Simulation summary

With DFT-LDA, we obtain for a freestanding sheet of rhombohedral CrCl₃ (R3̄) (1-layer-thick film) a highest spin magnetic moment among all atomic sites of 2.736 μ_B.

Calculations on LuIn₃Al₄O₁₂ (R3) with HSE06@PBE yield a theoretical band gap of 4.34 eV.

With r2SCAN meta-GGA, we obtain for a neutral In antisite on the Al site (InAl) in In₂GaAlO₆ (R3) (supercell size: 40 atoms) a theoretical max. energy gap near EF of 2.784 eV and a theoretical energy gap between occupied and unoccupied states of 2.784 eV.

With DFT (PBEsol), we obtain for Li (Im3̄m) an orientationally averaged unscreened plasma frequency of 6.694 eV, a ⟨ρλ⟩ (orientational average) of 9.486 10⁻¹⁶ Ω m² and a N(E) within ~0.4 eV of EF of 0.491 states/eV per atom. In experiments on it, the plasma energy is 6.4 eV (Drude fit to optical data).